With DFT (LDA), we obtain for Sc3HfSn2C2 in P3m1, #156 an E_form of -0.8 eV per atom.
With r²SCAN+rVV10, we obtain for Ti3Rh2CoAl3 in P-62m, #189 a total magnetic moment per atom of 0.1 μ_B/atom.
Calculations on NbCoPd in Imm2, #44 with hybrid DFT (HSE06) (remark: doubtful) yield a calculated VBM–CBM gap of 0.0 eV.
Calculations on Cu2GeSSe2 in Cmc21 with PET-OMat-S (machine-learned potential) (remark: without LO-TO splitting) yield a top zone-centre optical mode of 300 1/cm.
Calculations on Al5P4As in Imm2, #44 with GFN1-xTB (tight binding) yield a mean atomic volume of 21 A^3/atom.
Calculations on MgPbCdZnTe4 in P2/m, #10 with DFT (LDA) yield a calculated VBM–CBM gap of 0.0 eV.
With OFR2, we obtain for Lu2AsBi in R-3m, #166 a mean atomic volume of 25 A^3/atom.
With DFT (r2SCAN), we obtain for CuPt-type Ga2AsSb (+1.5% biaxial strain in the (0001) plane) an electronic DOS in a window of about ±0.2 eV centered on the Fermi energy of 0.019 states/eV per atom, a strain energy of 4.853 meV atom⁻¹ and a mean biaxial stress (tension positive) of 1.951 GPa.
With DFT (r2SCAN), we obtain for Au3Ag2 in C2/m (at 8 GPa) a lattice parameter a of 9.465 Å, a b of 2.860 Å, a c of 7.005 Å, a density of 16.20 g/cm^3, an average nearest-neighbour interatomic distance of 2.850 Å and a shortest center-to-vertex distance in the Ag coordination polyhedron of 2.850 Å.
With r²SCAN+D3(BJ)-ATM, we obtain for Ca2SnSe2S in Imm2, #44 an orientationally averaged electronic relative permittivity εr,∞ of 8.930 and a direction-averaged n(0) of 2.988.
Calculations on CdIn2GeN4 in I-42m, #121 with PET-OMat-S (machine-learned potential) yield a mean atomic volume of 15 A^3/atom.
Calculations on RbBr in P63/mmc with DFT (r2SCAN) yield a mean atomic volume of 41 A^3/atom. In the lab, RbBr (Fm-3m) shows a volume of 40.65 Å³/atom (diffraction).
With MACE-MPA-0 (machine-learned potential), we obtain for Sr2PtRh3 in R-3m, #166 an isotropic shear modulus μ (Hill approximation) of 49.65 GPa, an E_VRH of 129.1 GPa, a single-crystal elastic constant C11 of 178.9 GPa, a single-crystal elastic constant C12 of 78.66 GPa, a single-crystal elastic constant C13 of 68.68 GPa and a single-crystal elastic constant C33 of 176.8 GPa.
Calculations on V2Ag3 in I4/mmm with DFT-PBEsol yield an electronic DOS in a window of about ±0.2 eV centered on the Fermi energy of 1.123 states/eV per atom, an isotropic shear modulus μ (Hill approximation) of 44.73 GPa, an E_VRH of 122.4 GPa, a single-crystal elastic constant C11 of 271.6 GPa, a single-crystal elastic constant C12 of 75.13 GPa and a single-crystal elastic constant C13 of 127.0 GPa.
With DFT (r2SCAN), we obtain for MgCuIn in I4mm, #107 an E_form of 0.0 eV per atom.
With DFT-PBEsol, we obtain for CsKSeS in P3m1 an isotropic shear modulus μ (Hill approximation) of 8.07 GPa, an E_VRH of 20.74 GPa, a single-crystal elastic constant C11 of 30.03 GPa, a single-crystal elastic constant C12 of 16.46 GPa and a single-crystal elastic constant C13 of 9.69 GPa.
Calculations on Nb2SiC in P63/mmc with PET-OMAD-S (machine-learned potential) yield a single-crystal elastic constant C44 of 172.8 GPa, a Poisson's ratio (Voigt–Reuss–Hill average) of 0.276, an isotropic aggregate VP of 7.024 km/s, a S-wave velocity of the polycrystalline material of 3.909 km/s and a θD from the mean sound velocity of 541.5 K.
With SevenNet-l3i5 (machine-learned potential), we obtain for Ca2SiSe5 in Cm, #8 a K0 of 16 GPa.
With GFN1-xTB (tight binding), we obtain for Sn2GeSi in P-4m2, #115 a lowest ω_opt(Γ) (< 0 if imaginary) of 19.29 1/cm.
Calculations on Ba2BiSbO6 in C2/m, #12 (+1% uniaxial strain along [100]) with PET-OMat-S (machine-learned potential) yield a strain energy of 0.700 meV atom⁻¹ and a uniaxial stress (tension positive) of 1.442 GPa.
Calculations on InGa3NP2As in Pmm2 (+1.5% biaxial strain in the (001) plane) with DFT-PBEsol yield a mean atomic volume of 20 A^3/atom.
With N12-SX, we obtain for BaZnO2 (barium zincate) in Cmcm, #63 (+3% biaxial strain in the (010) plane, other dimensions held) a calculated minimum vertical band gap of 3.673 eV.
Calculations on TiTaC2 in R3m, #160 with SevenNet-0 (machine-learned potential) yield a mean atomic volume of 11 A^3/atom.
With sX-LDA, we obtain for K2CaHfS4 in P2/m, #10 a calculated VBM–CBM gap of 1.6 eV.
Calculations on Hf6Mo2WPd3 in Cmmm, #65 with vdW-DF3-opt2 yield a calculated VBM–CBM gap of 0.0 eV.
Calculations on InMnSn in P4/nmm with hybrid DFT (HSE06) yield a calculated VBM–CBM gap of 0.0 eV.
With hybrid DFT (HSE06), we obtain for In3CrNi2O6 in C2/m, #12 (remark: doubtful: this method may have relaxed the cell to another structure than the given one) an electronic DOS in a window of about ±0.4 eV centered on the Fermi energy of 0.090 states/eV per atom and a spin polarisation in the vicinity of the Fermi level of 80.60 %.
With vdW-DF2, we obtain for Y2SiAlC in P4/mmm, #123 a mean atomic volume of 20 A^3/atom.
Calculations on Ta2CuPdAl2 in C2/m, #12 with DFT (LDA) yield a mean atomic volume of 14 A^3/atom.
With MACE-MPA-0 (machine-learned potential), we obtain for CaGa3 in Pm-3m, #221 a mean atomic volume of 20 A^3/atom.
Calculations on ZrZnAg in I4mm with DFT (r2SCAN) yield an electronic DOS in a window of about ±0.2 eV centered on the Fermi energy of 0.848 states/eV per atom, a mean Fermi speed of 4.353 10⁵ m/s, a ħω_p (directional average) of 5.325 eV, an in-plane Drude plasma frequency of 5.586 eV, an ωp ∥ c of 4.759 eV and a (ρλ)_avg over directions of 8.790 10⁻¹⁶ Ω m².
With DSH, we obtain for AsSeCl in P3m1, #156 (at 4 GPa) a calculated minimum vertical band gap of 1.544 eV.